First-principles data

Nb3TaC4 [Pm-3m, cubic], neutral Nb vacancy (V(Nb)), 32-atom simulation cell, with respect to the elemental phases by DFT (PBE) (remark: doubtful: it includes the strain energy of another functional's geometry) → energy of formation 4.42 eV
MgCdZn2Te4 [Cm] by DFT (PBE) → unit-cell parameter a 14.91 Å, lattice parameter b 4.495 Å, lattice parameter c 7.834 Å, density 4.994 g/cc, mean nearest-neighbour distance 2.718 Å, β angle of the conventional unit cell 99.83 deg
LaMg4Ba [F-43m, cubic], neutral Mg vacancy (V(Mg)), 24-atom simulation cell by DFT (PBEsol) → D(E) averaged from about 0.4 eV below to about 0.4 eV above E_F 0.993 states/eV per atom
Rb2N2O3Se3 [Pm, monoclinic] by DFT (PBEsol) (remark: doubtful) → electron effective mass m* 6.44 m₀
MoNiSi [F-43m], (110) surface, 9.9 Å film by DFT (PBE) → mean nearest-neighbour distance 2.379 Å, slab thickness between the outermost nuclei 7.967 Å, smallest interatomic separation 2.329 Å
NiCoSi2 [Pmc21, orthorhombic], (010) face, 5.8 Å thick layer by SevenNet-0 (machine-learned potential) → surface energy σ 2.83 J/m2
AlGa3As4 [Cm, monoclinic] by PET-MAD-S 1.6 (machine-learned potential) → average volume per atom 22.8 A^3/atom
Sb4S3Te3 [Cm, monoclinic] by DFT (PBEsol) → smallest interatomic separation 2.572 Å
Al8P4SbAs3 [R3m] by PW91 (remark: doubtful: it includes the strain energy of another functional's geometry) → ΔH_f -0.53 eV/atom
Ga2In2AsP3 [R3m, rhombohedral] by DFT (PBE) → unit-cell parameter a 4.088 Å, lattice parameter c 40.31 Å
wurtzite InN [P63mc], neutral O interstitial, 36-atom cell, N-rich by MACE-MPA-0 (machine-learned potential) → energy of formation 0.41 eV
alpha-SnO, free-standing 2D crystal, 1L by PBE+D3(BJ) → ionisation energy 5.40 eV [experimental value: SnO (P4/nmm): ionisation energy = 4.65 eV (film, p-type, measured in air, photoelectron spectroscopy in air)]
GeTiO3 [R-3, rhombohedral], free-standing 2D crystal, 1L by LDA+U → conduction band minimum below the vacuum level 3.78 eV
Al5P2As3 [Cm] by DFT (PBEsol) → average volume per atom 21.9 A^3/atom
Sn4SiGe3 [P3m1, trigonal], biaxially strained by +3% in the ordered crystal's own (0001) plane by RPBE+D3 → D(E) averaged from about 0.4 eV below to about 0.4 eV above E_F 0.126 states/eV per atom
CoLiPO4 [I-4, tetragonal] by DFT (PBEsol) → net magnetization 0.43 μ_B/atom [experimental value: CoLiPO4 (olivine, orthorhombic, Pnma): saturation moment per atom = 0.5143 μB (along b, pulsed-field magnetization)]
MoWN2 [R3, rhombohedral] by DFT (PBEsol) → unit-cell parameter a 4.899 Å, lattice parameter c 17.07 Å, density 12.97 g/cc, mean nearest-neighbour distance 2.159 Å, mean Mo–neighbor distance (6 nearest neighbors) 2.172 Å
Sn4Ge10SiC [Pm, monoclinic] by AM05 → D(E) averaged from about 0.4 eV below to about 0.4 eV above E_F 0.148 states/eV per atom
TiZrN2 [R-3m, rhombohedral], neutral antisite Ti on the Zr sublattice (Ti(Zr)), 28-atom simulation cell, with respect to the elemental phases by DFT (PBE) (remark: doubtful: it includes the strain energy of another functional's geometry) → energy of formation -0.01 eV
NiSi2 [R-3m, rhombohedral], Sb incorporated on the Si sublattice (Sb(Si)), biaxial ε_∥ = -2% on (111), 6.25% Sb by DFT-LDA → D(E) averaged from about 0.4 eV below to about 0.4 eV above E_F 0.311 states/eV per atom
Zn4CdS4Te [R3m, rhombohedral], (010) face, 6.0 Å thick layer by DFT (PBE) → ionisation energy 5.65 eV
MnCaO3 [Pnma, orthorhombic], (100) face, 5.3 Å thick layer by LAK (remark: not the ground state; doubtful: it includes the strain energy of another functional's geometry) → surface energy σ 1.24 J/m2
GaInNAs [R3m, rhombohedral] by DFT (PBE) → D(E) averaged from about 0.2 eV below to about 0.2 eV above E_F 0.299 states/eV per atom
Sc6YGa3N10 [Amm2] by PET-MAD-S 1.6 (machine-learned potential) → ω_max(Γ) of the simulation cell 775.0 cm-1
InScSiGeO7 [P1, triclinic] by DFT (PBE) → average volume per atom 12.6 A^3/atom
InSc5N6 [C2/m, monoclinic] by r2SCAN meta-GGA → electron effective mass m* 0.31 m₀
CrI3, free-standing 2D crystal by HSE06 hybrid DFT → max. atomic spin moment m_s 3.155 μ_B
SnPbSSe [Pmm2, orthorhombic], Cl incorporated on the Se sublattice (Cl(Se)), substituted fraction x = 1/8 by DFT (PBE) → unit-cell parameter a 4.246 Å, lattice parameter b 6.065 Å, lattice parameter c 4.409 Å, avg. dopant–NN distance (6 neighbors) 3.140 Å, relative change in volume per atom 0.449 %
CdZn2S2Se [P3m1], (11-20) surface, 3.9 Å film by PBE+D3(BJ) → conduction band minimum below the vacuum level 3.57 eV
AlGa2AsSb2 [Imm2, orthorhombic], (100) face, 6.4 Å thick layer by PBE+D3(BJ) (remark: doubtful) → work function Φ 4.72 eV
Hf2Ni2Al [P4/mbm] by DFT (PBE) → average volume per atom 16.1 A^3/atom
VLiCs2S4 [Fddd, orthorhombic] by HSEsol → computed lowest direct band-gap energy E_dir 2.578 eV